Calculated properties

When AgAlSTe (Cc) is calculated with hybrid DFT (HSE06) (remark: doubtful), the hole effective mass m<sub>h</sub>* harmonically averaged over directions is 0.419 mₑ.

When AsBiGaIn (P3m1) is calculated with PET-OMAD-S (machine-learned potential), the incompressibility is 46 GPa.

Experiment gives Cl2Pb (Pnma) a band gap of 4.86 eV (probably a direct gap, at an unstated temperature, from optical spectra, on microcrystals embedded in NaCl). When orthorhombic Cl<sub>2</sub>Pb is calculated with hybrid DFT (HSE06), the calculated direct band gap is 5.051 eV.

Experimentally, unstrained TaSe2 (P63/mmc) has a band gap of 0 eV (a metal, no gap). We ran HSE06+D3(BJ) on TaSe2 (P-6m2) (-3% biaxial strain in the (0001) plane, other dimensions held) and found that its calculated E<sub>g</sub> is 0.0 eV.

When unstrained O7Sr3Ti2 (I4/mmm) is measured, the band gap is 3.44 eV (powder, 295 K, diffuse reflectance). When Ruddlesden–Popper O<sub>7</sub>Sr<sub>3</sub>Ti<sub>2</sub> (under biaxial strain of -0.8% in the (001) plane) is calculated with DFT (PBEsol), the calculated E<sub>g</sub> is 2.0 eV.

When AgCMnSc<sub>2</sub> (P4/mmm) (under uniaxial strain of +1% in the [001] direction) is calculated with hybrid DFT (HSE06), the calculated E<sub>g</sub> is 0.0 eV.

When InN<sub>6</sub>Sc<sub>2</sub>Y<sub>3</sub> (C2/m) (under uniaxial strain of +2.4% in the [010] direction) is calculated with hybrid DFT (HSE06), the calculated E<sub>g</sub> is 1.6 eV.

When Ga2Te3 (I41md) (+1.5% biaxial strain in the (001) plane) is calculated with DFT (r2SCAN), the lowest zone-centre optic mode frequency (negative when imaginary) is 32.27 cm⁻¹, the average electronic part of the relative permittivity is 6.897 and the long-wavelength index of refraction (isotropic average) is 2.626.